Calculated properties

WMoO4 (P-6m2) by r²SCAN+rVV10 -> formation enthalpy -2.09 eV per atom
AsGaInN (P3m1) by vdW-DF (remark: doubtful: it includes the strain energy of another functional's geometry) -> formation enthalpy -0.02 eV per atom
intermetallic YAuAl (F-43m) by r2SCAN -> lowest ω<sub>opt</sub>(Γ) (< 0 if imaginary) 132.3 cm⁻¹
GaAl<sub>2</sub>Sb<sub>3</sub> (gallium aluminum antimonide) (Cc) by PET-MAD-S 1.6 (machine-learned potential) -> cell volume per atom 29.3 Å³ per atom
intermetallic MoGa (P4/mmm), P = 3 GPa by PBEsol -> N(E) within ~0.2 eV of E<sub>F</sub> 0.904 states/eV per atom, average Fermi velocity 5.596 10⁵ m/s
β-NaFeO2-type MgN<sub>2</sub>Si, (010)-plane biaxial strain: +2% by PBEsol -> electron effective mass 0.34 m_0
Ga3AlSb4 (Pmm2) by r2SCAN -> cell volume per atom 29.1 Å³ per atom
ordered Al<sub>0.75</sub>Ga<sub>0.25</sub>N (P3m1), +4.5% [1-100]/[0001] shear strain by PBE -> computed E<sub>g</sub>^dir 3.091 eV; vs experiment: Al0.75Ga0.25N (alloy, wurtzite, P63mc): band gap = 5.25 eV (film, 300 K, deep-UV photoluminescence)